DFT results

Y2Sc2ZrP3 [P21/m, No. 11] was studied in r²SCAN, where its ΔHf equals -1.32 eV atom⁻¹.
FeIn2O4(OH) [P3m1, No. 156] was studied in r2SCAN+rVV10, where its ΔHf equals -1.70 eV atom⁻¹.
ZrPt3Si [P4/nmm, No. 129] was studied in r²SCAN, where its ΔHf equals -0.86 eV atom⁻¹.
SnWO5 [Cmcm] was studied in r2SCAN+rVV10, where its ΔHf equals -2.04 eV atom⁻¹.
Within r2SCAN+rVV10, Y2ZrGeTe6 [P63/mcm, No. 193] is found to have a ΔHf of -1.04 eV atom⁻¹.
Within r²SCAN, CaCuNiTe3 [P21/m, No. 11] is found to have a ΔHf of -0.68 eV atom⁻¹.
When As2Se3 (P21/c) is measured, the formation enthalpy is -85.9 kJ/mol, or -0.178 eV per atom (at 298 K, by fluorine combustion calorimetry). Within r2SCAN+D4, As2Se3 [Pnma] is found to have a ΔHf of -0.10 eV atom⁻¹.
Within r²SCAN, WRu3 [Pmm2, No. 25] is found to have a ΔHf of -0.01 eV atom⁻¹.